MACE-MPA-0 (machine-learned potential) predicts that RbLiTa2O6 (space group Pmm2) has a formation energy of -2.76 eV/atom. GW (G0W0 from PBE) predicts that SnGeS2 (space group Pmn2_1) has a theoretical lowest direct band-gap energy E_dir of 1.488 eV. WC predicts that fluorite-type NbH2 has a DOS near EF (about ±0.2 eV) of 0.332 states/eV per atom and an average Fermi velocity of 5.434 10⁵ m/s. GGA-PBEsol predicts that Ba2TiNbO6 (space group P4/mmm) (remark: doubtful: it includes the strain energy of another functional's geometry) has a formation energy of -3.21 eV/atom. GGA-PBEsol gives In2ScAlO6 (space group P4/mmm) (lattice fixed to that of Bi2ScAlO6) a mean NN distance of 2.049 Å and an avg. NN distance at the In site (12 neighbors) of 2.757 Å. HSE06@PBE predicts that Al4Te2SeS (space group P3m1) (at 2 GPa) has a theoretical lowest direct band-gap energy E_dir of 1.910 eV. optB86b-vdW gives TaNb3C4 (space group P-6m2) a theoretical energy band gap of 0.00 eV. Measurements on unstrained TaNO (C2/m) find a volume of 13.51 Å³/atom (diffraction). SevenNet-0 (machine-learned potential) gives TaNO (space group C2/m) (under uniaxial strain of -1% in the [010] direction) a volume per atom of 13.7 A^3/atom. In the lab, YCd (Pm-3m) shows a volume of 25.72 Å³/atom (diffraction). r²SCAN predicts that YCd (space group Pm-3m) has a volume per atom of 26.1 A^3/atom. Measurements on unstrained SiC (24-layer polytype, R3m) find a volume of 10.37 Å³/atom (diffraction). GFN1-xTB (tight binding) gives 24R-SiC (biaxial ε∥ = +2%, (0001) plane) a volume per atom of 11.7 A^3/atom. GGA-PBEsol predicts that AgLiH2O2 (space group Pm) (at 16 GPa) has a DOS near EF (about ±0.2 eV) of 0.013 states/eV per atom. LDA gives Tl2VCS (space group P-6m2) (spins alternating (10-10) planes) (remark: doubtful) a maximum spin magnetic moment on a single atom of 0.000 μB. GGA-PBE gives AgNiF4 (space group Cmmm) a maximum spin magnetic moment on a single atom of 1.003 μB. GGA-PBEsol predicts that Hf3TiO8 (space group P-42m) (on the lattice of Hf3ZrO8) has a low-frequency dielectric constant of 32.9. GGA-PBE gives D023 HfAl3 (under uniaxial strain of -2% in the [001] direction) a DOS near EF (about ±0.2 eV) of 0.290 states/eV per atom. r²SCAN gives RbAgO (space group I4/mmm) (-0.5% biaxial strain in the (100) plane) (remark: doubtful) a directional harmonic mean hole mass ⟨1/mh*⟩⁻¹ of 4.032 m_e. PET-MAD-S 1.6 (machine-learned potential) gives Pb3CdSeTe3 (space group Amm2) (shear strain of +3.6% between the [010] and [100] directions) a strain energy per atom of 1.504 meV per atom and a τ of 0.405 GPa. rigid-ion Morse (force field) gives Sr2ZrTiO6 (space group Fm-3m) (under uniaxial strain of -1% in the [001] direction) a strain energy per atom of 0.971 meV per atom and a σ (uniaxial, tension positive) of -2.406 GPa. r²SCAN gives SiGa (space group I-4m2) a formation energy of 0.37 eV/atom. GGA-PBEsol predicts that Al2PSb (space group P3m1) (under uniaxial strain of -1.5% in the [11-20] direction) (remark: without LO-TO splitting) has a highest Γ-point phonon frequency of 413 cm^-1. In experiments on ScNiSb (F-43m), the band gap is 0.38 eV (Arrhenius fit of resistivity). GGA-PBE predicts that half-Heusler ScNiSb (space group F-43m) has a theoretical energy band gap of 0.28 eV. r²SCAN predicts that a 2D form of FeCl3 has a unit cell dimension a of 6.114 Å, a mean NN distance of 2.381 Å and a distance between the outermost atomic planes of 2.714 Å. revTPSS predicts that PdAu2 (space group Cmcm) has a DOS near EF (about ±0.2 eV) of 0.318 states/eV per atom. GGA-PBE predicts that SnSi3Ge4 (space group Amm2) (biaxial ε∥ = +1.2%, (010) plane) has a unit cell dimension a of 4.115 Å, a unit cell dimension b of 8.107 Å, a c-axis lattice parameter of 11.67 Å, a ρ of 4.209 g/cc, a mean NN distance of 2.467 Å and a smallest first-neighbour distance of tin of 2.604 Å. As measured, InSb (F-43m) has a density of 5.775 g/cm³ (298 K). GGA-PBE gives InSb (space group Pmmn) a unit cell dimension a of 4.320 Å, a unit cell dimension b of 6.030 Å, a c-axis lattice parameter of 4.441 Å, a ρ of 6.791 g/cc, a mean NN distance of 3.053 Å and a smallest first-neighbour distance of antimony of 3.053 Å. GGA-PBEsol gives AgInSe2 (space group R-3m) (under uniaxial strain of +2.4% in the [1-100] direction, other dimensions fixed) a DOS near EF (about ±0.2 eV) of 0.361 states/eV per atom, an average Fermi velocity of 4.658 10⁵ m/s, a strain energy per atom of 3.938 meV per atom and a σ (uniaxial, tension positive) of 2.456 GPa. HSE06@PBE predicts that SnGeO4 (space group Cmmm) has a theoretical energy band gap of 2.81 eV. Experimentally, ZrO2 (P42/nmc) has a volume of 11.16 Å³/atom (diffraction). r²SCAN predicts that tetragonal ZrO2 has a volume per atom of 11.3 A^3/atom. PBE+D3(BJ) gives LaVAs2Cl2 (space group Pm) an avg. NN distance at the La site (6 neighbors) of 2.911 Å. PET-OMat-S (machine-learned potential) gives FeCu (space group R-3m) (remark: without LO-TO splitting) a highest Γ-point phonon frequency of 269 cm^-1. MACE-MPA-0 (machine-learned potential) predicts that Ba2ScNbO6 (space group P4/mmm) has a volume per atom of 14.6 A^3/atom. r²SCAN gives HfZrVN3 (space group P3m1) (-2.4% biaxial strain in the (0001) plane) (remark: doubtful) a volume per atom of 10.5 A^3/atom.